Calculated properties

Q: What does PBE+U give for trigonal Ba2FeIrO6 [P-3m1]?
A: The cell volume per atom is 13.8 Å³/atom.

Task: estimate the GGA-PBEsol result for orthorhombic CoHf3 [Cmcm].
Answer: cell volume per atom 18.5 Å³/atom

Task: estimate the GGA-PBEsol result for trigonal C2P2Ti3V [P-3m1] (+2.4% uniaxial deformation along [0001]).
Answer: cell volume per atom 11.9 Å³/atom

Task: estimate the r²SCAN result for cubic CdIr2Sc [Fm-3m].
Answer: cell volume per atom 16.6 Å³/atom

Task: estimate the GGA-PBEsol result for trigonal BeHg2Te3 [P-3m1].
Answer: cell volume per atom 24.2 Å³/atom

In the lab, SnO (P4/nmm) shows a volume of 17.48 Å³/atom (diffraction).
Task: estimate the rev-vdW-DF2 result for hexagonal SnO (stannous oxide) [P6_3mc].
Answer: cell volume per atom 19.4 Å³/atom

Task: estimate the r²SCAN result for rhombohedral Al2Au2C3 [R3m].
Answer: cell volume per atom 13.4 Å³/atom

Q: What does HSE give for triclinic BaP10Si7 [P1] ((001) plane strained biaxially by +1.6%)?
A: The cell volume per atom is 21.0 Å³/atom.